Computed values

PdN2F14 in I4/m, +1.5% biaxial strain in the (001) plane / DD-RSH-CAM / calculated smallest direct gap 9.635 eV
trigonal HfPtS4 in P-3m1 / SCAN / calculated smallest direct gap 1.606 eV
monoclinic Sn3PbO8 in Pm, ε_biax = +1% in the (001) plane / CAM-B3LYP / calculated smallest direct gap 4.826 eV / median energy of the optical transitions 12.50 eV
SrCu2O2 in I41/amd / DFT-HSE06 / calculated smallest direct gap 3.265 eV; vs measured: band gap 3.3 eV
AgC5N6H3 in P21/c / DFT-HSE06 / calculated smallest direct gap 3.149 eV
triclinic C16H4Br4N4 in P-1, ε_biax = +3.6% in the (100) plane / HSE06+D3 / calculated smallest direct gap 2.432 eV / hole mass (harmonic mean over directions) 2.069 m_e / energy relative to the unstrained cell 1.742 meV/atom / mean in-plane stress, positive in tension 0.516 GPa
R-Nb2O5 in C2/m, +1.2% uniaxial strain along [001] / DFT (LDA) / calculated smallest direct gap 2.690 eV; vs measured: unstrained Nb2O5 (orthorhombic, Pbam): band gap 3.5 eV
monoclinic C12H4Cl4S4 in P2_1/c, at 2 GPa / HSE06+D3(BJ) / calculated smallest direct gap 3.235 eV / hole mass (harmonic mean over directions) 4.032 m_e
CsCuF6 in R-3, +0.5% biaxial strain in the (10-10) plane / DD-RSH-CAM / calculated smallest direct gap 6.187 eV
monoclinic PdSeBr in C2/m, in the PdSBr lattice / GW (G0W0@HSE06) / calculated smallest direct gap 2.420 eV
Sn4PbGe3Se2Te6 in Pm / DFT-HSE06 / calculated smallest direct gap 0.446 eV
CoPS in Pmn21 / WC (remark: doubtful: the gap is so narrow that the bands may be crossed or inverted) / calculated smallest direct gap 0.920 eV
monoclinic Cs4Pb4I3Cl9 in Pm / GLLB-SC / calculated smallest direct gap 4.686 eV
trigonal Ga5AlB2N8 in P3m1, at 12 GPa / CAM-B3LYP / calculated smallest direct gap 7.558 eV
SiGe4C3 in I-42m, +1.5% biaxial strain in the (100) plane / DFT-HSE06 / calculated smallest direct gap 0.995 eV / energy relative to the unstrained cell 5.616 meV/atom / mean in-plane stress, positive in tension 4.236 GPa
orthorhombic Bi2MoO6 in Aea2 / DFT-PBEsol / calculated smallest direct gap 1.933 eV
trigonal Ac2NOCl in P3m1 / DFT-HSE06 / calculated smallest direct gap 3.401 eV
wurtzite-derived β-copper gallium oxide, ε_[001] = -0.8%, uniaxial / DFT (LDA) (remark: doubtful: the gap is so narrow that the bands may be crossed or inverted) / calculated smallest direct gap 0.146 eV; vs measured: CuGaO2 (Pna21): optical gap 1.47 eV (at an unstated temperature, by diffuse reflectance, on a powder)
orthorhombic C5H5NO3 in Pnma, at 4 GPa / mBJ / calculated smallest direct gap 4.261 eV
trigonal Ga2Al4As3Sb3 in P3m1 / evGW0@r2SCAN / calculated smallest direct gap 0.996 eV
rhombohedral SrCu6F8 in R-3, ε_biax = +1.5% in the (0001) plane / evGW0@r2SCAN / calculated smallest direct gap 1.991 eV
monoclinic C6FI2N3O6 in C2, at 1 GPa / rev-vdW-DF2 / calculated smallest direct gap 1.945 eV
orthorhombic Ga6AlPSb6 in Imm2 / HISS / calculated smallest direct gap 1.356 eV / hole mass (harmonic mean over directions) 0.203 m_e
rhombohedral MgPSe3 in R-3 / HSE06+D3(BJ) / calculated smallest direct gap 3.040 eV
tetragonal Pb3Sn2Se5 in I4/mmm, ε_biax = +0.5% in the (001) plane / DFT-HSE06 / calculated smallest direct gap 0.180 eV
Pb2CdSn3S6 in C2/m, -2% uniaxial strain along [100] / DFT-r2SCAN / calculated smallest direct gap 0.505 eV
trigonal InAlAs2 in P3m1, -3% biaxial strain in (11-20), no Poisson relaxation / TASK / calculated smallest direct gap 2.044 eV
rhombohedral SrPbCl6 in R-3 / DD-PBE0 / calculated smallest direct gap 3.797 eV
trigonal InGa2Al3N6 in P3m1 / PBEsol+D3(BJ) / calculated smallest direct gap 1.143 eV
monoclinic SnPt2Se6 in C2/m, ε_[010] = -0.5%, uniaxial / HSE06+D3(BJ) / calculated smallest direct gap 1.589 eV
monoclinic HfTiS3Se in Cm, +1.8% shear deformation between [001] and [010] / r2SCANh / calculated smallest direct gap 0.948 eV
CO2 in Pbcn / DFT-HSE06 / calculated smallest direct gap 8.472 eV